| formula | symmetry | theory | volume [Å³ per atom] | measured |
|---|---|---|---|---|
| cubic barium hexafluorosilicate | Fm$\bar{3}$m | LDA | 19 | BaSiF6 (R-3m): volume 13.08 Å³/atom (diffraction) |